Simulation summary

[HISS] Rb2LiAlH6 in Fm-3m, cubic, (110) facet, 11.3 Å film: theoretical direct gap Eg,dir = 3.659 eV
[DFT-HSE06] TlAlPo2 in I4/mcm, tetragonal: theoretical direct gap Eg,dir = 0.431 eV
[GW (G0W0 from PBEsol)] SnS2 in I-42d, (110) surface, 6.1 Å film: theoretical direct gap Eg,dir = 2.840 eV; vs observed: bulk SnS2 (P-3m1): smallest direct gap 2.88 eV (optical measurement)
[HISS+SOC] ordered Ba0.8Ca0.2F2 in I4/m, tetragonal, (101) facet, 10.2 Å film: theoretical direct gap Eg,dir = 8.342 eV
[HISS] CsRbCd2P2 in P-3m1: theoretical direct gap Eg,dir = 1.242 eV
[DFT-PBEsol] Ba3SiI2 in Fddd, orthorhombic (remark: doubtful: the gap is so narrow that the bands may be crossed or inverted): theoretical direct gap Eg,dir = 0.054 eV
[DFT-HSE06] ZnWO4 (zinc tungstate), (001) thin film, about 8 Å thick ({101} on the underlying tetragonal axes): theoretical direct gap Eg,dir = 3.607 eV
[DFT-HSE06] ordered ZnSn0.5Si0.5N2 in Pmn21, orthorhombic, (110) facet, 8.4 Å film: theoretical direct gap Eg,dir = 1.920 eV